DFT results

Q: What does PBEsol give for zinc replacing lithium (site 2 of 2) in Li2CdSiGe2 [R3m, #160] (1 out of 8)?
A: The substitution energy is 1.13 eV.

Task: estimate the LDA result for double perovskite Sr2ZnWO6 [P21/c, #14].
Answer: mean atomic volume 12.1 Å^3/atom
Measurements on it find a volume of 12.52 Å³/atom (diffraction).

Task: estimate the HSE06 result for ScAl3C3 [P63/mmc, #194].
Answer: calculated maximum gap around the Fermi energy 0.729 eV and calculated E_gap (HOMO-LUMO) 0.729 eV

Task: estimate the PBE result for a HgAs2O6(11-20) slab [P-31m, #162] (5.0 Å thick).
Answer: surface energy γ 0.34 J m-2

Task: estimate the PBE+D3(BJ) result for a 2D slab of Janus SnSSe [P3m1, #156] (4L) (remark: doubtful).
Answer: E_vac − E_CBM 5.93 eV

Task: estimate the HSE06@PBE result for a 2D slab of InB2N3 [R-3c, #167] (1-layer slab).
Answer: calculated band gap 4.33 eV

Task: estimate the PBE result for a neutral cadmium vacancy defect (next to 4 S) in Cd4S3Se [Pmm2, #25] (supercell of 32 atoms) (remark: doubtful: the moment doesn't fit the electron count, so bands are partly filled on this k-mesh).
Answer: net spin magnetisation per cell 0.888 Bohr magnetons and largest single-site spin moment (m_max) 0.121 Bohr magnetons

Q: What does SCAN give for a CsKBr2(11-20) slab [R-3m, #166] (9.9 Å thick)?
A: The VBM depth below vacuum is 5.73 eV.

Task: estimate the MACE-MPA-0 (machine-learned potential) result for Ge5SiN8 [F-43m, #216].
Answer: bulk modulus 211 GPa

Task: estimate the PBEsol result for NiCuAl2 [P4/mmm].
Answer: mean density of states in a window of roughly ±0.4 eV centred on E_F 0.238 states/eV per atom, arithmetic mean of the Voigt and Reuss shear moduli 69.63 GPa, Young's modulus (Voigt–Reuss–Hill average) 181.2 GPa, elastic stiffness coefficient c11 196.1 GPa, elastic stiffness coefficient c12 129.9 GPa and elastic stiffness coefficient c13 131.0 GPa

Task: estimate the PBEsol+D3(BJ) result for oxygen replacing fluorine (next to 3 Sn and 1 Sr) in SrSnF4 [R-3m, #166] (1 out of 16).
Answer: net spin magnetisation per cell 1 Bohr magnetons and largest single-site spin moment (m_max) 0.229 Bohr magnetons

Q: What does r2SCAN+rVV10 give for molybdenum replacing tungsten in ThWB4 [Cmmm, #65] (1 out of 4) (remark: doubtful: it includes the strain energy of another functional's geometry)?
A: The substitution energy is -0.27 eV.

Q: What does HSE06@PBE give for a sheet of AlSe [C2/m] (1 layer)?
A: The VBM depth below vacuum is 5.51 eV.

Q: What does PET-OMat-S (machine-learned potential) give for a 2D slab of alpha-GeS (1-layer slab) (remark: doubtful: it includes the strain energy of another functional's geometry)?
A: The heat of formation is -0.24 eV per atom.

Task: estimate the PET-OMAD-S (machine-learned potential) result for Ga2AlAs3 [Imm2].
Answer: mean atomic volume 22.8 Å^3/atom

Q: What does PBE give for a CaF2-type CoSi2(111) slab (6.2 Å thick) (remark: doubtful: it includes the strain energy of another functional's geometry)?
A: The surface energy γ is 1.43 J m-2.

Task: estimate the LDA result for simple cubic Ge [Pm-3m].
Answer: mean density of states in a window of roughly ±0.4 eV centred on E_F 0.451 states/eV per atom

Q: What does rev-vdW-DF2 give for Sb3Al2GaP2As4 [Cm, #8]?
A: The mixing enthalpy with respect to Cm Sb3Ga3P2As4 and Cm Sb3Al3P2As4 is 2.766 meV per atom.

Q: What does PBE give for the (10-10) surface of Ga3ScAl2N6 [P31m] (9.8 Å film)?
A: The E_vac − E_CBM is 3.75 eV.

Task: estimate the WC result for MgCdZn3S5 [R3m, #160].
Answer: reciprocal of the direction-averaged inverse hole effective mass 0.551 m₀

Task: estimate the AM05 result for aluminum replacing silicon in Co2SiO4 [I41/amd, #141] (1 out of 4).
Answer: mean density of states in a window of roughly ±0.4 eV centred on E_F 0.637 states/eV per atom, spin polarization ratio near the Fermi energy -93.19 %, net spin magnetisation per cell 25 Bohr magnetons and largest single-site spin moment (m_max) 2.649 Bohr magnetons

Task: estimate the r2SCAN+D3(BJ) result for P substituting for Se (site 2 of 5) in Mo4Se5S3 [Cm] (10% P).
Answer: calculated maximum gap around the Fermi energy 0.394 eV and calculated E_gap (HOMO-LUMO) 0.000 eV

Q: What does RPBE give for the (0001) surface of α-quartz SiO2 [P3221] (9.1 Å film)?
A: The VBM depth below vacuum is 8.02 eV.
Experiment gives SiO2 (amorphous) an ionisation energy of 9.4 eV.

Task: estimate the PBE result for Na2TaSbO6 [R-3, #148].
Answer: unit cell dimension a 5.528 angstrom, lattice parameter c 13.65 angstrom, theoretical density 6.130 g cm⁻³, nearest-neighbor distance averaged over all atoms 2.073 angstrom and mean nearest-neighbour (NN) distance of sodium for a coordination number of 3 2.392 angstrom

Task: estimate the PBEsol+D3 result for a GaP(110) slab (11.5 Å thick).
Answer: surface energy γ 1.05 J m-2
Experimentally, it has a surface energy of 1.9 J/m² (zinc-blende, (110) face).

Q: What does r²SCAN give for P substituting for N in rock-salt ZrN [Fm-3m] (25% P)?
A: The mean density of states in a window of roughly ±0.4 eV centred on E_F is 0.379 states/eV per atom.

Q: What does SevenNet-0 (machine-learned potential) give for a WMoGeSi3(010) slab [Amm2, #38] (6.9 Å thick)?
A: The surface energy γ is 1.09 J m-2.

Task: estimate the LDA (VWN) result for a TlIn(11-20) slab [R-3m, #166] (10.4 Å thick) (remark: doubtful: it includes the strain energy of another functional's geometry).
Answer: surface energy γ 0.48 J m-2

Q: What does PBEsol give for W4Ni [Fmmm, #69]?
A: The mean density of states in a window of roughly ±0.4 eV centred on E_F is 0.577 states/eV per atom.

Task: estimate the PBE result for a substitutional tungsten impurity in Mo (1 out of 32).
Answer: unit cell dimension a 3.163 angstrom, average nearest-neighbor distance at the 8-coordinate dopant site 2.742 angstrom and volumetric strain based on volume per atom 0.071 %

Task: estimate the rSCAN result for a neutral sodium vacancy defect in NaLiO [P63/mmc, #194] (supercell of 24 atoms).
Answer: net spin magnetisation per cell 1 Bohr magnetons and largest single-site spin moment (m_max) 0.176 Bohr magnetons

Q: What does PBE give for an In2PSb(11-20) slab [R3m, #160] (6.7 Å thick)?
A: The surface energy γ is 0.42 J m-2.